Simulation summary

1. Ag6 Bi1 O8 Sb1 (space group R3): DFT (LDA) (remark: doubtful: it includes the strain energy of another functional's geometry) E_form -0.62 eV/atom
2. AlB2-type molybdenum diboride, uniaxial [1-100] strain of +0.5%: PET-OMAD-S (machine-learned potential) atomic volume 8.6 Å³/atom; vs observed: unstrained MoB2 (P6/mmm): volume = 8.27 Å³/atom (diffraction)
3. Al3 Pt2 (space group P-3m1), uniaxial [0001] strain of -1.2%: WC mean density of states in a window of roughly ±0.2 eV centred on E_F 0.177 states/eV per atom
4. Cd1 Ge1 O4 Zn2 (space group P2/m): HSE06+BSE median energy of optical excitations 5.382 eV
5. β-tin monosulfide, biaxial ε_∥ = +2%, (010) plane: optB88-vdW hole effective mass (harmonic mean over directions) 0.160 m_e, energy difference ΔE with respect to the unstrained lattice 7.355 meV per atom, ⟨σ_∥⟩ (tension positive) 2.191 GPa; vs observed: unstrained SnS (orthorhombic, Pnma): hole mass = 0.95 m_e (density-of-states)
6. Bi1 Cs1 Se2 (space group R-3m): HISS atomic volume 33.7 Å³/atom
7. Ag3 Cu1 Ru2 (space group Amm2), biaxial ε_∥ = +1.5%, (001) plane: DFT-r2SCAN atomic volume 15.8 Å³/atom
8. CsKIn2F6 (space group R3), +0.8% biaxial strain in the (10-10) plane: CHGNet 0.3.0+D3(BJ) (machine-learned potential) energy difference ΔE with respect to the unstrained lattice 0.125 meV per atom, ⟨σ_∥⟩ (tension positive) 0.132 GPa